First-principles data

With SCAN, we obtain for pyrophanite (MnTiO3) (#148) a net magnetic moment of 0.00 μB/atom.

Calculations on hexagonal CeNiAs (#194) with PBEsol+U yield a net magnetic moment of 0.26 μB/atom.

With revTPSS, we obtain for rhombohedral TiV2MoSe6 (#146) (remark: doubtful) a net magnetic moment of 0.22 μB/atom.

With TM, we obtain for FeGe2 (I4/mcm) (-1.6% uniaxial strain along [001]) a net magnetic moment of 0.44 μB/atom.

Calculations on tetragonal NaMnSb (#129) with HSE06 yield a net magnetic moment of 0.00 μB/atom.

Calculations on monoclinic MgMn3SeTe3 (#5) with PBEsol yield a net magnetic moment of 0.00 μB/atom.

With AM05, we obtain for tetragonal Fe6SnSi (#123) a net magnetic moment of 1.38 μB/atom.

Calculations on Heusler FeCo2Ge (#225) with TM yield a net magnetic moment of 1.46 μB/atom. Measurements on FeCo2Ge (Fm-3m) find a net moment of 1.44 μB/atom.